formula, space group, case, method, remark, result, experiment
MgCdSe₂(112̄0) surface, No. 160, 4.3 Å thick layer, DFT-PBEsol, -, surface energy 0.36 J/m², -
MgNiO₂(112̄0) surface, No. 166, 9.0 Å thick layer, MACE-MPA-0 (machine-learned potential), -, surface energy 1.92 J/m², -
Hg₂SeS, No. 115, -, Stillinger-Weber (force field), -, elastic Debye temperature 182.6 K, -
C16 Zr2Ni, I4/mcm, "(101) surface, 10.2 Å film", DFT-PBE, -, mean distance to the nearest neighbour 2.642 Å; distance between the film's outermost nuclei 8.665 Å; shortest distance between two atoms 2.547 Å, -
GeSiO₄, No. 7, "point defect V_O⁰ (site 4 of 4), supercell of 24 atoms", PBE+D3(BJ), -, calculated widest gap near the Fermi level 4.577 eV; calculated gap between filled and empty levels 4.577 eV, -
Pd₂Si, No. 62, "point defect Cd_Pd (4-fold site), 1 out of 16", SevenNet-l3i5 (machine-learned potential), doubtful: it relaxed to a cell whose proportions differ from the given one's by over 8%, substitution energy 2.04 eV, -
Na₂CuInP₂(001) surface, No. 115, 14.2 Å thick layer, hybrid DFT (HSE06), -, calculated smallest direct gap 0.805 eV, -
Bi₂TeSe, No. 166, -, DFT-PBEsol, -, volume 29.4 Å³ per atom, -
TiClF, No. 194, -, DFT (LDA), -, volume 18.2 Å³ per atom, -
LiAg₂, No. 164, -, PET-OMAD-S (machine-learned potential), -, volume 16.0 Å³ per atom, -
B3 AlP(110) surface, -, 9.7 Å thick layer, SCAN, doubtful: it includes the strain energy of another functional's geometry, surface energy 1.07 J/m², -
molybdite (MoO₃), -, "2D form, 2 layers thick", vdW-DF2, -, ionization potential 8.59 eV, MoO3 (Pnma): ionisation energy 9.5 eV
CsHg2, Fd-3m, "K substituting for Cs, 1 in 8", DFT (r2SCAN), -, lattice constant a 9.472 Å; mean distance from the doped site to its 16 nearest neighbours 3.889 Å; change in volume per atom -1.859 %, -
antifluorite K₂S(111) surface, -, 4.2 Å thick layer, DFT-PBE, -, ionization potential 2.98 eV, -
rock salt NbC, No. 225, -, DFT-PBEsol, -, energy of formation -0.64 eV per atom, "formation enthalpy -33.6 kcal/mol, or -0.729 eV/atom (cubic)"
WMoSi₄, No. 59, -, DFT-PBE, -, density of states within about 0.4 eV of the Fermi level 0.128 states/eV per atom, -
FeTeSe, No. 31, -, PET-OMat-S (machine-learned potential), -, shear modulus (Hill average) 74.39 GPa; Young's modulus (Hill average) 183.3 GPa, -
BaPtAs(001) surface, No. 198, 10.2 Å thick layer, DFT-PBE, -, work function 3.15 eV, -
WMoTe₄, No. 164, "point defect Bi_Mo, 25% Bi-doped", rev-vdW-DF2, doubtful, net spin moment of the cell 0.096 μB; largest spin moment on one atom 0.031 μB, -
Al₃AsSb₂, No. 44, -, PET-OMat-S (machine-learned potential), without LO-TO splitting, top optical phonon 334 cm⁻¹, -
GeSi₅, No. 10, "point defect As_Ge, 1 out of 4", AM05, doubtful: it includes the strain energy of another functional's geometry, substitution energy 0.37 eV, -
B2 CoAl, No. 221, -, EAM (force field), -, bulk modulus 131 GPa, bulk modulus 162 GPa
TaVO₅(100) surface, No. 31, 9.4 Å thick layer, DFT-PBE, -, ionization potential 6.55 eV, -
BiSbTe₃, No. 160, -, PBE+D3(BJ), -, bulk modulus 39 GPa, -
Bi₂As₂Se₃Te₃, No. 6, -, PBE+D3(BJ), -, volume 27.8 Å³ per atom, -
In3Ga2As3Sb2, R3m, -, PET-OMat-S+D3(BJ) (machine-learned potential), -, bulk modulus 51 GPa, -
YZnGaO₄, No. 160, -, DFT-PBEsol, -, lattice constant a 3.444 Å; lattice constant c 25.05 Å, -
NaLiH₄N₂(010) surface, No. 43, 6.3 Å thick layer, PBEsol+D3(BJ), -, electron affinity 1.63 eV, -
TaNbP₂(100) surface, No. 44, 9.9 Å thick layer, DFT-PBEsol, -, mean distance to the nearest neighbour 2.465 Å; distance between the film's outermost nuclei 8.397 Å; shortest distance between two atoms 2.384 Å, -
RbAgHfTe₃(010) surface, No. 11, 8.3 Å thick layer, DFT-PBEsol, -, electron affinity 3.49 eV, -
Au₂O₃(010) surface, No. 43, 9.6 Å thick layer, DFT (r2SCAN), -, electron affinity 6.31 eV, -
SrPbF₄, No. 166, -, DFT-PBE, -, lattice constant a 4.193 Å; lattice constant c 20.50 Å; density 5.918 g/cm³; mean distance to the nearest neighbour 2.546 Å; shortest distance between two atoms 2.528 Å, -